| Formula | Space group | Case | Functional | Remark | Volume [Å³/atom] | experimental value |
|---|---|---|---|---|---|---|
| SnAuSc | P-62m | - | DFT (PBEsol) | - | 20.6 | SnAuSc (F-43m): volume 22.04 Å³/atom (diffraction) |
| Fe3Ir3Co8 | Cmmm | +3% uniaxial strain along [010] | DFT (PBEsol) | - | 11.5 | - |
| PbRb2F2I4 | I4/mmm | - | SevenNet-l3i5 (machine-learned potential) | - | 38.1 | - |
| Al2ZnLaGe | I4mm | - | vdW-DF-C09 | - | 19.8 | - |
| Zr4AsSe5 | C2/m | +2.4% biaxial strain in the (001) plane | DFT (PBEsol) | - | 23.5 | - |
| CoAgS2 | P6_3/mmc | - | DFT (PBEsol) | - | 16.5 | - |
| Ge13C | Imm2 | - | DFT (r2SCAN) | - | 21.1 | - |
| VTlBr6 | F-43m | - | PET-OMat-S (machine-learned potential) | - | 35.3 | - |
| TiC | P6_3/mmc | P = 8 GPa | rMS-RPBEl | - | 10.5 | TiC (Fm-3m) at ambient pressure: volume 10.13 Å³/atom (diffraction) |
| AlAg3Co4 | Cm | - | DFT (PBEsol) | - | 13.2 | - |
| MnCo2Al3 | P4/mmm | - | DFT (r2SCAN) | doubtful | 12.0 | - |
| CrAs2 | Cmc2_1 | - | PET-OMat-S (machine-learned potential) | - | 15.4 | - |
| AlGa2N2P | P3m1 | - | TM | doubtful: the cell isn't fully relaxed | 13.7 | - |
| GaAgTe2 | P-4m2 | - | PET-OMAD-S (machine-learned potential) | - | 30.1 | GaAgTe2 (I-42d): volume 29.51 Å³/atom (diffraction) |
| Rb2CsI3Br6 | C2/m | - | hybrid DFT (HSE06) | - | 40.8 | - |
| AlGaPd2In4 | P-6m2 | - | DFT (r2SCAN) | - | 20.5 | - |
| InB4P3Sb2 | R3m | - | r²SCAN+rVV10 | - | 16.7 | - |
| Zn3Pb3S2Se4 | P3m1 | - | PET-MAD-S 1.6 (machine-learned potential) | - | 28.6 | - |
| TiTa3C2Si2 | P3m1 | - | PET-OMat-S (machine-learned potential) | - | 13.6 | - |
| V2Zr2Si3 | C2/m | - | DFT (PBEsol) | - | 15.6 | - |
| InTe | Fm-3m | +1.2% strain applied along the [111] axis | DFT (PBEsol) | - | 29.0 | unstrained InTe (Fm-3m): volume 29.22 Å³/atom (diffraction) |
| HfTi5Sn4 | P4/m | -0.75% biaxial strain in the (001) plane | DFT (PBEsol) | - | 19.1 | - |
| GaInS3 | R3m | - | r²SCAN+rVV10 | - | 20.6 | - |
| GeIn4STe6 | P-3m1 | -1% isotropic strain within the (0001) plane | rev-vdW-DF2 | - | 29.1 | - |